Simulation summary

PBEsol gives Zn₂La₄O (I4/mmm) a density of states within about 0.2 eV of the Fermi level of 0.641 states/eV per atom, a shear modulus (Hill average) of 20.58 GPa, a Young's modulus (Hill average) of 55.41 GPa, an elastic constant C11 of 110.3 GPa, an elastic constant C12 of 24.90 GPa and an elastic constant C13 of 42.79 GPa.
r2SCAN predicts that RhTi₂N (R3̄m) has a density of states within about 0.2 eV of the Fermi level of 0.769 states/eV per atom, a mean Fermi velocity of 3.128 10⁵ m/s, a Drude plasma energy (mean over directions) of 4.508 eV, a Drude plasma energy (in the basal plane) of 5.037 eV, a Drude plasma energy (along c) of 3.196 eV and a resistivity times mean free path, ρλ (mean over directions) of 8.496 10⁻¹⁶ Ω m².
SCAN+rVV10 predicts that WPt2 (Immm) has a density of states within about 0.2 eV of the Fermi level of 0.492 states/eV per atom and a mean Fermi velocity of 6.346 10⁵ m/s.
TASK predicts that CuGeP2 (I-42d) (+2% biaxial strain in the (001) plane, other dimensions held) has a density of states within about 0.2 eV of the Fermi level of 0.497 states/eV per atom.
v2-sregTM predicts that Na2CuAsTe4 (I-42m) has a density of states within about 0.2 eV of the Fermi level of 0.515 states/eV per atom.
LDA gives SnPb (Pmma) a density of states within about 0.2 eV of the Fermi level of 0.211 states/eV per atom and a mean Fermi velocity of 6.859 10⁵ m/s.
LDA predicts that ScAlSi (I4/mmm) has a density of states within about 0.2 eV of the Fermi level of 0.409 states/eV per atom.
LDA gives FeNb₂ (I4/mcm) a density of states within about 0.2 eV of the Fermi level of 1.063 states/eV per atom.
PBEsol gives α-Ti (P63/mmc) (-0.8% uniaxial strain along [1-100]) a density of states within about 0.2 eV of the Fermi level of 1.130 states/eV per atom, a mean Fermi velocity of 2.691 10⁵ m/s, a Drude plasma energy (mean over directions) of 3.904 eV, a resistivity times mean free path, ρλ (mean over directions) of 11.56 10⁻¹⁶ Ω m², an energy relative to the unstrained cell of 0.527 meV/atom and a uniaxial stress, positive in tension of -1.132 GPa. When unstrained Ti (P63/mmc) is measured, the plasma energy is 2.52 eV (Drude fit by eye to infrared optical constants).
HISS predicts that Zn₃Rh₂La (P6/mmm) (+2% strain applied along the [11̄00] axis) has a density of states within about 0.2 eV of the Fermi level of 0.469 states/eV per atom, an energy relative to the unstrained cell of 1.412 meV/atom and a uniaxial stress, positive in tension of 1.414 GPa.
r2SCAN gives NiZr₃O (Cmcm) (+2% biaxial strain parallel to (001)) a density of states within about 0.2 eV of the Fermi level of 0.711 states/eV per atom, an energy relative to the unstrained cell of 11.90 meV/atom and a mean in-plane stress, positive in tension of 5.776 GPa.
HSE06 gives ScCa₂Se₃ (Immm) a density of states within about 0.2 eV of the Fermi level of 0.315 states/eV per atom, a shear modulus (Hill average) of 41.31 GPa, a Young's modulus (Hill average) of 101.2 GPa, a Poisson's ratio (Hill average) of 0.224, a longitudinal speed of sound in a polycrystal of 5.245 km/s and a transverse speed of sound in a polycrystal of 3.126 km/s.
PBEsol gives FeLaGe₃ (I4mm) (-1.5% biaxial strain parallel to (001)) a density of states within about 0.2 eV of the Fermi level of 0.474 states/eV per atom, an energy relative to the unstrained cell of 5.307 meV/atom and a mean in-plane stress, positive in tension of -3.220 GPa.
LDA gives Ti2Ga (I4/mmm) a density of states within about 0.2 eV of the Fermi level of 0.683 states/eV per atom and a mean Fermi velocity of 3.030 10⁵ m/s.
BLYP gives D019 Fe3Sn (P63/mmc) (-1% uniaxial strain along [1-100]) a density of states within about 0.2 eV of the Fermi level of 0.621 states/eV per atom, a spin polarisation near the Fermi level of -8.62 % and a largest spin moment on one atom of 2.376 μB. Experimentally, unstrained Fe3Sn (P63/mmc) has an ordered moment of 2.27 μB (single crystal, for Fe, 2 K, SQUID saturation magnetisation per Fe).
MS1 gives YPdSn (P-62m) a density of states within about 0.2 eV of the Fermi level of 0.344 states/eV per atom.
r2SCAN+SOC predicts that rock salt TaC (Fm3̄m) has a density of states within about 0.2 eV of the Fermi level of 0.302 states/eV per atom, a mean Fermi velocity of 9.908 10⁵ m/s, a Drude plasma energy (mean over directions) of 8.412 eV and a resistivity times mean free path, ρλ (mean over directions) of 7.014 10⁻¹⁶ Ω m². In the lab, it shows a plasma energy of 7.9 eV (fit to optical phase data).
LDA gives alpha-MnSe (Fm-3m) (remark: not the ground state) a density of states within about 0.2 eV of the Fermi level of 0.753 states/eV per atom, a mean Fermi velocity of 5.419 10⁵ m/s, a spin polarisation near the Fermi level of -35.24 % and a largest spin moment on one atom of 3.552 μB.
mBEEF predicts that ScTiSi (P4/nmm) has a density of states within about 0.2 eV of the Fermi level of 0.716 states/eV per atom.
optPBE-vdW gives Ti2Zn (P-62m) (on the lattice of Ti2Al) a density of states within about 0.2 eV of the Fermi level of 1.579 states/eV per atom.
MS-PBEl gives Ni₂B (I4/mcm) (under 1.5 GPa pressure) a density of states within about 0.2 eV of the Fermi level of 0.588 states/eV per atom.
vdW-DF3-opt1 predicts that Ga₂FeSi (P6₃/mmc) (-1.2% biaxial strain parallel to (0001)) has a density of states within about 0.2 eV of the Fermi level of 0.429 states/eV per atom, an energy relative to the unstrained cell of 4.559 meV/atom and a mean in-plane stress, positive in tension of -4.057 GPa.
r2SCAN+SOC predicts that beta-W has a density of states within about 0.2 eV of the Fermi level of 0.332 states/eV per atom.
HSE06 predicts that Ta2W4Mo (R-3m) has a density of states within about 0.2 eV of the Fermi level of 0.330 states/eV per atom.